Simulation summary

crystal, space group, case, theory, remark, result, lab value
KBaCoF6, F-43m, -, r2SCAN+U, -, max. thickness-shear k² 0.1 %, -
Sc3Pt2, I4/mmm, -, G0W0@r2SCAN, -, G0W0 electron lifetime at 2 eV 5.0 fs; λ_IMFP of electrons at an energy of 2 eV (G0W0) 1.1 nm; λ_IMFP of electrons at an energy of 5 eV (G0W0) 0.4 nm; quasihole lifetime at 2 eV from one-shot GW 3.8 fs; G0W0 hole inelastic mean free path at 2 eV 3.0 nm, -
BaAu9Zn3, C2/m, -, "Meep, on r2SCAN", -, wire-grid extinction ratio (ER) at λ = 365 nm 16.7 dB; optical transmission through the wire-grid polarizer (WGP) at 365 nm 61 %, -
delta-WC, -, -, r2SCAN meta-GGA, -, density 15.61 g/cm3; E_compound − E_competing phases -172 meV/atom; E_coh 7.97 eV/atom; DOS(EF) 0.14 per eV per atom, "density 15.7 g/cm³ (pore-free), cohesive energy 376 kcal/mol"
Er2Si2O7, P2_1/c, -, r2SCAN+rVV10, 4f moments left out, net magnetization 0.00 Bohr magnetons per atom, -
Pr2GeAs, Cmcm, -, r2SCAN meta-GGA, -, formation energy per atom -1.34 eV/atom, -
LiSrTl4, Cmcm, (112) surface plane, r2SCAN meta-GGA, -, WF 3.43 eV, -
Ag2InGaS4, I-4, -, r2SCAN's bands fitted to HSE06's (with spin-orbit coupling), -, "energy gap Eg of the band structure used, at the HSE06+SOC level 1.85 eV", -
alpha-quartz BeF2, -, -, r2SCAN meta-GGA, -, average volume per atom 10.8 Å^3/atom, "volume 11.21 Å³/atom (100 K, diffraction)"
Sc3Ni4Ge4, Immm, -, r2SCAN meta-GGA, -, imaginary part of the interband dielectric function averaged over 800–2500 nm 23.4; average 700–1350 nm optical absorption per particle volume for a small spherical nanoparticle in water 4.4 μm² per μm³; average 400–700 nm optical absorption per particle volume for a small spherical nanoparticle in water 13.7 μm² per μm³, -
La2ZnNiO6, P21/c, -, r2SCAN+U, -, average volume per atom 11.5 Å^3/atom, -
Sc2SeS2, Immm, -, r2SCAN's bands fitted to HSE06's (with spin-orbit coupling), -, "energy gap Eg of the band structure used, at the HSE06+SOC level 1.86 eV", -
PdIr2F9, P321, -, r2SCAN meta-GGA, -, net magnetization 0.25 Bohr magnetons per atom, -
HfSiS, P4/nmm, -, r2SCAN meta-GGA, -, density 7.94 g/cm3; E_compound − E_competing phases -74 meV/atom; E_coh 5.92 eV/atom; DOS(EF) 0.12 per eV per atom, -
Rb2CdSnS4, I-42m, -, HSEsol, -, average volume per atom 26.8 Å^3/atom, -
PrRhBr, P-3m1, -, HSE06 hybrid DFT, 4f levels left out, computed band gap 0.00 eV, -
La2Ti2O7, Cmc2_1, -, r2SCAN meta-GGA, -, average volume per atom 12.7 Å^3/atom, La2Ti2O7 (P21): volume 12.65 Å³/atom (diffraction)
SrCu5P3, Cmcm, -, G0W0@r2SCAN, -, G0W0 electron lifetime at 2 eV 15.5 fs; λ_IMFP of electrons at an energy of 2 eV (G0W0) 6.2 nm; λ_IMFP of electrons at an energy of 5 eV (G0W0) 1.3 nm; quasihole lifetime at 2 eV from one-shot GW 5.6 fs; G0W0 hole inelastic mean free path at 2 eV 1.2 nm, -
CsNdHgTe3, Cmcm, -, r2SCAN+rVV10, -, formation energy per atom -1.21 eV/atom, -
TiNb2C, Cmmm, -, r2SCAN meta-GGA, -, computed band gap 0.00 eV, -
Ag2BeSnSe4, I-42m, -, HSE06 hybrid DFT, -, "frequency of the highest optical mode at Γ calculated with the HSE06 hybrid functional, neglecting LO–TO splitting 495 cm⁻¹; IR intensity of the strongest mode (HSE06) 941 km/mol per formula unit; ΣI_IR/V (all modes, HSE06) 9.39 km/mol per Å³; strongest IR line intensity normalized to the sum of all IR intensities, calculated with HSE06 51 %; strongest IR-active phonon frequency from the HSE06 hybrid functional 408 cm⁻¹", -
BN, Fmm2, -, r2SCAN+rVV10, -, maximum zone-center phonon frequency without the nonanalytic correction 1376 cm⁻¹; position of the strongest Raman peak between 700 and 1400 cm⁻¹ 1376 cm⁻¹; Raman scattering efficiency of the strongest peak in the 700–1400 cm⁻¹ range 124.9 10⁻⁹ per cm and steradian; peak area of the strongest Raman mode in the 700–1400 cm⁻¹ region normalized to the area of the entire spectrum 51 %; differential Raman cross-section per unit volume summed over all non-LO lines between 700 and 1400 cm⁻¹ 244.6 10⁻⁹ per cm and steradian, "BN (hexagonal, AA' stacking, P63/mmc): highest zone-centre phonon 1366 cm⁻¹ (Raman spectroscopy)"
wollastonite (CaSiO3), P-1, -, r2SCANh, without LO-TO splitting, highest-frequency Γ mode without LO–TO splitting 1083 cm⁻¹, -
Pb2MgO5, Cmcm, -, r2SCAN meta-GGA, -, formation energy per atom -1.43 eV/atom, -